Computed values

Q: What does PET-MAD-S 1.6 (machine-learned potential) give for Ca2AuZn3 in R-3m?
A: The energy of formation is -0.4 eV per atom.

Q: What does DFT-PBEsol give for MgSnF6 in C2/m?
A: The mean electron mass is 0.65 electron masses.

Task: estimate the DFT-r2SCAN result for NbPt in Amm2 (-0.5% uniaxial strain parallel to [001]).
Answer: lowest optical phonon at the zone centre (negative if imaginary) 75.77 cm⁻¹

Task: estimate the DFT (LDA) result for CuAl3As2Se2 in P-4m2 (remark: without LO-TO splitting).
Answer: top optical phonon 401 cm⁻¹

Task: estimate the DFT (LDA) result for CoFI in P2_1/m.
Answer: density of states within about 0.2 eV of the Fermi level 1.192 states/eV per atom, spin polarisation near the Fermi level -84.71 % and largest spin moment on one atom 2.413 μB

Task: estimate the DFT-PBEsol result for ordered CdSe0.6Te0.4 in Imm2 (+1.6% biaxial strain parallel to (010)).
Answer: volume 31 Å³ per atom

Q: What does DFT-HSE06 give for SrAg2S2 in I4_1/amd (+2% uniaxial strain parallel to [110])?
A: The mean transverse strain is -0.559 %.

Task: estimate the BEEF-vdW result for PtV2S4Se2 in C2/m.
Answer: density of states within about 0.2 eV of the Fermi level 0.226 states/eV per atom

Q: What does MS-B86bl give for ScZrRuRh in F-43m?
A: The density of states within about 0.2 eV of the Fermi level is 0.342 states/eV per atom and the mean Fermi velocity is 3.874 10⁵ m/s.

Q: What does DFT-HSE06 give for ordered NaIn0.5Ga0.5Te2 in I-4 (under 8 GPa pressure)?
A: The calculated band gap is 1.1 eV.

Q: What does DFT-PBEsol give for K2SnH6 in Fm-3m?
A: The bulk modulus is 16 GPa.

Task: estimate the DFT-HSE06 result for HfTiPd in P4/nmm.
Answer: elastic constant C33 174.5 GPa, elastic constant C44 73.13 GPa, Poisson's ratio (Hill average) 0.314, longitudinal speed of sound in a polycrystal 4.695 km/s, transverse speed of sound in a polycrystal 2.446 km/s and elastic Debye temperature 312.8 K

Task: estimate the PBEsol+SOC result for MgHf2C in R-3m.
Answer: density of states within about 0.2 eV of the Fermi level 0.483 states/eV per atom and mean Fermi velocity 3.456 10⁵ m/s

Task: estimate the HSE06+D3(BJ) result for InS in C2/m.
Answer: volume 25 Å³ per atom
In the lab, InS (Pnnm) shows a volume of 23.29 Å³/atom (diffraction).

Q: What does DFT-HSE06 give for CaHfO3 in Imma?
A: The calculated smallest direct gap is 5.723 eV.

Task: estimate the DFT-r2SCAN result for PdPtS2 in Pmmm.
Answer: lattice constant a 3.497 Å, lattice constant b 3.498 Å, lattice constant c 6.141 Å, density 8.084 g/cm³ and mean distance to the nearest neighbour 2.322 Å

Q: What does SG4 give for Al2GeS in I-42d?
A: The hole mass (harmonic mean over directions) is 0.527 m_e, the shear modulus (Hill average) is 31.42 GPa, the Young's modulus (Hill average) is 81.67 GPa, the elastic constant C11 is 91.65 GPa and the elastic constant C12 is 58.31 GPa.

Q: What does DFT-r2SCAN give for ordered Cd0.25Hg0.25Zn0.5S in R3m (remark: without LO-TO splitting)?
A: The top optical phonon is 333 cm⁻¹.

Q: What does DFT-PBEsol give for Pt8NiPd in P4/m?
A: The net moment is 0.1 μB per atom.

Q: What does DFT (LDA) give for Zr2Ta2Cu in I4/mmm?
A: The energy of formation is 0.0 eV per atom.

Q: What does DFT-PBEsol give for Nb2Pt in I4/mcm (on the lattice of Nb2Co)?
A: The density of states within about 0.2 eV of the Fermi level is 0.922 states/eV per atom, the Drude plasma energy (mean over directions) is 4.204 eV, the Drude plasma energy (in the basal plane) is 4.222 eV, the Drude plasma energy (along c) is 4.169 eV, the resistivity times mean free path, ρλ (mean over directions) is 9.524 10⁻¹⁶ Ω m² and the resistivity times mean free path, ρλ (in the basal plane) is 9.423 10⁻¹⁶ Ω m².

Q: What does DFT-PBEsol give for RbNaTeI6 in P312?
A: The bulk modulus is 7 GPa.

Q: What does DFT-r2SCAN give for KNbO2 in R3m?
A: The hole mass (harmonic mean over directions) is 0.604 m_e.

Q: What does DFT (LDA) give for ordered Zn0.5Mg0.5O in Pmmn?
A: The mean electronic relative permittivity is 4.061 and the long-wavelength refractive index (mean over directions) is 2.015.

Task: estimate the TM result for Mo4C2SiGe in P-6m2.
Answer: energy of formation -0.2 eV per atom

Q: What does DFT-r2SCAN give for TiAuAl in F-43m (keeping the HfAuAl lattice)?
A: The mean distance to the nearest neighbour is 2.706 Å and the mean distance from the Ti site to its 4 nearest neighbours is 2.706 Å.

Q: What does rVV10 give for I-Cu2WS4?
A: The volume is 22 Å³ per atom.

Q: What does RPA@r2SCAN give for Cu2TeCl6 in R-3?
A: The energy of formation is -0.6 eV per atom.

Q: What does PBEsol+DMFT give for SnMoS3Te in P3m1?
A: The largest lasting moment of a d shell in the paramagnet is 0.000 μB, the largest instantaneous moment of a d shell is 1.747 μB and the mass enhancement of the quasiparticles is 1.023.

Task: estimate the DFT (LDA) result for CoCu in Pm-3m.
Answer: density of states within about 0.2 eV of the Fermi level 0.814 states/eV per atom, mean Fermi velocity 3.389 10⁵ m/s, spin polarisation near the Fermi level -72.55 % and largest spin moment on one atom 1.344 μB

Q: What does SevenNet-0 (machine-learned potential) give for SrYAgSe3 in Cmcm (remark: without LO-TO splitting)?
A: The top optical phonon is 164 cm⁻¹.

Q: What does MVS give for Cd2MnI5Cl in Cm (-3% uniaxial strain parallel to [100])?
A: The net moment is 0.6 μB per atom.